Computed values

Crystal & Symmetry & Case & Functional & Remark & Result & experiment \\
\hline
rhombohedral CrTi2HfN4 & R3m & P = 6 GPa & r2SCAN meta-GGA & - & calculated VBM–CBM gap 0.00 eV & - \\
orthorhombic BaEuAg2Cu2Ge4 & C222 & [001] axis strained uniaxially by +2% & DFT (PBEsol) & - & mean atomic volume 19.9 Å³ per atom & - \\
R-Nb2O5 & C2/m & - & HSE06+BSE & - & binding energy E_b of the lowest-energy direct exciton 0.998 eV; refractive index at 589 nm including excitonic effects 2.248 & Nb2O5 (B, C2/c): refractive index = 2.64 (at 632.8 nm) \\
tetragonal ZrSi5C6 & P-4m2 & - & HSE06 hybrid DFT & - & calculated VBM–CBM gap 1.39 eV & - \\
Sr2ZnNSb & P21/m & - & MGGAC & - & CBM effective mass 0.67 m0 & - \\
MnP-type NiSi & Pnma & +3.6% shear strain between [001] and [100] & HSEsol & - & calculated VBM–CBM gap 0.00 eV & unstrained NiSi (Pnma): band gap = 0 eV (a metal, no gap) \\
β-cristobalite SiO2 & I-42d & +2.4% biaxial strain in (100), no Poisson relaxation & HSE06 hybrid DFT & - & calculated VBM–CBM gap 7.31 eV & unstrained SiO2 (amorphous, fused silica): band gap = 9.0 eV (298 K) \\
triclinic C14H16Cl2N2O6 & P-1 & P = 4 GPa & r2SCAN+D3(BJ)-ATM & doubtful & harmonic mean of the directional hole effective masses 3.650 m0 & - \\
BiSb3SeTe5 & - & 2D sheet, uniaxially strained in-plane by +1%, normal to a shortest lattice vector & HSE06@PBE & doubtful & E_vac − E_CBM 4.20 eV & - \\
rhombohedral CoGeO3 & R32 & non-spin-polarized & BEEF-vdW & doubtful: it includes the strain energy of another functional's geometry & total energy with respect to the ferromagnetically initialised solution 608.5 meV per Co atom & - \\
orthorhombic BeCu2SnSe4 & Ama2 & - & PET-OMat-S (machine-learned potential) & - & shear sound speed (polycrystalline) 1.888 km s⁻¹; Θ_D (elastic) 224.6 K & - \\
orthorhombic Rb2NaFeBr6 & Immm & up-up-down spin configuration & r2SCAN meta-GGA & - & largest on-site spin moment 3.924 Bohr magnetons; energy relative to the FM-initialized state -12.68 meV per Fe atom & - \\
rhombohedral Au2In2SnSb & R3m & - & DFT-LDA & - & electronic density of states near the Fermi level (within about 0.2 eV) 0.316 states/eV per atom & - \\
tetragonal CrAu4 & I4/m & - & r2SCAN meta-GGA & doubtful: it includes the strain energy of another functional's geometry & ΔH_f -0.04 eV per atom & - \\
cubic SnSiC4P8 & P-43m & - & HSE06 hybrid DFT & - & calculated VBM–CBM gap 0.00 eV & - \\
trigonal NaFeAlH6 & P312 & biaxially strained by +1.5% in the (0001) plane & TASK & - & calculated VBM–CBM gap 1.88 eV & - \\
monoclinic MgBi2O6 & C2/m & - & MACE-MPA-0 (machine-learned potential) & - & mean atomic volume 12.5 Å³ per atom & - \\
monoclinic C5H5Cl3Ti & P21/m & P = 1.5 GPa & r2SCAN+D3(BJ)+SOC & - & mean atomic volume 12.7 Å³ per atom & C5H5Cl3Ti (P21/m) at ambient pressure: volume = 14.71 Å³/atom (296 K, diffraction) \\
monoclinic PbWSSe3 & Pm & - & LAK & - & electronic density of states near the Fermi level (within about 0.2 eV) 0.219 states/eV per atom & - \\
orthorhombic Y3Ir & Cmcm & P = 6 GPa & DFT-LDA & - & electronic density of states near the Fermi level (within about 0.2 eV) 1.091 states/eV per atom & - \\
monoclinic TaMnSe5 & P21/m & [010] axis strained uniaxially by +1.5% & EV93 & not the ground state & electronic density of states near the Fermi level (within about 0.4 eV) 0.301 states/eV per atom; near-E_F spin polarization 60.47 %; largest on-site spin moment 3.621 Bohr magnetons & - \\
tetragonal InSc2BSb4 & P-4m2 & - & MS-PBEl & - & calculated VBM–CBM gap 0.00 eV & - \\
LiInGa4Se8 & P-42m & - & DFT (PBEsol) & - & density 4.951 g/cc; mean nearest-neighbor separation 2.447 Å; lattice parameter a 5.465 Å; c lattice constant 11.59 Å; average of the 4 shortest interatomic distances from the Li site 2.527 Å & - \\
ZrGeTe4 & Cmc21 & at 1.5 GPa & r2SCAN+rVV10 & - & lattice parameter a 3.979 Å; cell length b 15.74 Å; c lattice constant 10.98 Å; density 6.515 g/cc; mean nearest-neighbor separation 2.727 Å; average of the 8 shortest interatomic distances from the Zr site 2.964 Å & ZrGeTe4 (orthorhombic layered, Cmc21): a = 3.986, b = 15.95, c = 11.021 Å (single crystal XRD, on the paper's own axes) \\